{"compound": "CaMg2BiAs", "space_group": "P3m1", "method": "HSE06", "calculated minimum direct energy gap [eV]": 1.177}
{"compound": "HfS4Sn", "space_group": "C2/c", "method": "LDA", "CBM effective mass [m_e]": 0.60}
{"compound": "AlKO4Si", "space_group": "I-4", "system": "+3.6% biaxial strain in the (110) plane, other dimensions held", "method": "r2SCAN", "εs": 6.7}
{"compound": "AgC2N3", "space_group": "Pnma", "experiment": "volume = 14.53 Å³/atom (diffraction)", "method": "r2SCAN", "mean atomic volume [Å³ per atom]": 14.7}
{"compound": "AlMn2Mo", "space_group": "Fm-3m", "system": "-1.5% biaxial strain in the (001) plane", "method": "rVV10", "total magnetic moment per atom [μB/atom]": 0.26}
{"compound": "Ag5Sn", "space_group": "P-62m", "system": "+2% biaxial strain in the (0001) plane, other dimensions held", "method": "vdW-DF-cx", "electronic DOS in a window of about ±0.2 eV centered on the Fermi energy [states/eV per atom]": 0.332}
{"compound": "CaHgI2", "space_group": "R-3m", "system": "+4.5% biaxial strain in the (11-20) plane", "method": "r2SCAN", "remark": "without LO-TO splitting", "highest optical phonon frequency at Γ [cm^-1]": 206}
{"compound": "Ni2Si2Yb", "space_group": "I4/mmm", "method": "N12", "lowest ω_opt(Γ) (< 0 if imaginary) [cm^-1]": 145.1}